## Ca₃Se₂Te [P-3m1]
SOGGA results
remark: without LO-TO splitting
highest zone-center phonon frequency: 246 cm⁻¹

## double perovskite strontium aluminum tantalate [Fm-3m], +2.4% axial strain along [001] at fixed cross-section
BEEF-vdW results
lowest optical phonon at the zone centre (negative if imaginary): -31.89 cm⁻¹

## Ba2Te2SeS [P1], +2.4% biaxial strain in the (001) plane, other dimensions held
HSE06 results
mean distance to the nearest neighbour: 2.800 Å
shortest distance from Ba to its first shell of neighbours: 3.333 Å
longest distance from Ba to its first shell of neighbours: 3.675 Å

## ZnIn4N4S [R3m], +2% biaxial strain in the (0001) plane
PET-OMAD-S (machine-learned potential) results
energy relative to the unstrained cell: 9.143 meV/atom
mean in-plane stress, positive in tension: 4.402 GPa

## beta-NaFeO2-type magnesium silicon nitride
r2SCAN+D3(BJ) results
volume: 10.5 Å³ per atom

## YbMn2Sb2 [P-3m1]
rVV10 results
remark: not the ground state; doubtful: it relaxed to a cell whose proportions differ from the given one's by over 8%
volume: 24.6 Å³ per atom
measured: volume = 26.35 Å³/atom (diffraction)

## NbNi₄Al₅ [P4/mmm]
BEEF-vdW results
remark: without LO-TO splitting
highest zone-center phonon frequency: 345 cm⁻¹

## Ti₃W [Pm-3n]
PBEsol+DMFT results
largest lasting moment of a d shell in the paramagnet: 0.258 μB
largest instantaneous moment of a d shell: 1.645 μB
mass enhancement of the quasiparticles: 1.191

## Co3Si2 [R-3m], on the lattice of Co3Ge2
r2SCAN results
remark: without LO-TO splitting
highest zone-center phonon frequency: 405 cm⁻¹

## Cd₄SbAsI₂ [I-4]
PBEsol results
lowest optical phonon at the zone centre (negative if imaginary): 26.30 cm⁻¹

## CaLaS₂ [P4/mmm]
PET-OMAD-S (machine-learned potential) results
volume: 23.5 Å³ per atom

## Ga₂Al₃PBi₄ [R3m]
HISS results
density of states within about 0.2 eV of the Fermi level: 0.020 states/eV per atom

## Ba2InO3Cl [P4/nmm]
r2SCAN results
lowest optical phonon at the zone centre (negative if imaginary): 40.32 cm⁻¹
mean electronic relative permittivity: 3.821
long-wavelength refractive index (mean over directions): 1.955
birefringence (extraordinary less ordinary index): -0.021

## MgCu2SiS4 [I-42m], +2.25% biaxial strain in the (001) plane
r2SCAN results
strain normal to the (001) plane: -2.937 %

## Mn2OSe [I-42d]
HSE06 results
remark: not the ground state
hole mass (harmonic mean over directions): 0.464 m_e
largest spin moment on one atom: 4.304 μB

## BN (boron nitride) [Fmm2], 1.5 GPa
G0W0+BSE results
binding energy of the lowest direct exciton: 0.695 eV
energy of the lowest bright exciton: 5.853 eV
refractive index at 589 nm with excitons: 2.124
measured: BN (hBN, P63/mmc) at ambient pressure: exciton binding energy = 149 meV (single crystal, optical absorption and cathodoluminescence); BN (phase not stated) at ambient pressure: refractive index = 2.0727 (at 1.22364e+06 nm, at 245 GHz)